| crystal | symmetry | method | formation energy [eV/atom] | experiment |
|---|---|---|---|---|
| K2Zn3Te4 | C222 | HSEsol | -0.77 | - |
| Gd₂Pd₄InSn | P4/mmm | DFT-PBE | -0.80 | - |
| Na2LiBe3As3 | P3m1 | r2SCAN+rVV10 | -0.53 | - |
| TlInBr₂ | R-3m | DFT-r2SCAN | -0.84 | - |
| Nd2ZnAl | Fm-3m | DFT-r2SCAN | -0.37 | - |
| La₂TiVO₆ | P2₁/c | DFT-r2SCAN | -3.45 | - |
| Bi₄BrCl₃ | Cm | r2SCAN+rVV10 | -0.72 | - |
| LiRh₂B₂ | C2/c | DFT-r2SCAN | -0.31 | - |
| NdRh₂Si₂ | I4/mmm | DFT-r2SCAN | -1.16 | - |
| K₂LiLuCl₆ | Fm-3m | r2SCAN+rVV10 | -2.42 | - |
| calciborite (CaB₂O₄) | Pccn | DFT-HSE06 | -2.83 | CaB2O4 (orthorhombic, Pbcn): formation enthalpy = -2031 kJ/mol |
| LuOBr | P4/nmm | optB86b-vdW | -2.97 | - |
| Mn₅VO₈ | F-43m | DFT-r2SCAN | -2.10 | - |
| cubic perovskite CsCdBr₃ | - | r2SCAN+rVV10 | -1.48 | CsCdBr3 (P63/mmc): formation enthalpy = -743 kJ/mol (powder, 298.1 K, solution calorimetry) |
| TaVC₂ | P6₃/mmc | DFT-r2SCAN | -0.50 | - |
| MgThN₂ | R-3m | DFT-r2SCAN | -1.38 | - |
| M-type LuTaO₄ | - | r2SCANh | -3.54 | - |
| Sc3B2N4 | P-1 | DFT-r2SCAN | -1.45 | - |
| PdPtAu | P4/nmm | DFT-r2SCAN | -0.04 | - |
| Ta₇NbS₂ | P4/nmm | r2SCAN+rVV10 | -0.45 | - |
| Th3O4S2 | P4/nmm | r2SCAN+rVV10 | -3.69 | - |
| LaPtAg | Pnma | DFT-r2SCAN | -0.85 | - |
| AlHSe | P2₁/m | r2SCAN+rVV10 | -0.59 | - |
| YPdGa | Pnma | DFT-r2SCAN | -0.94 | - |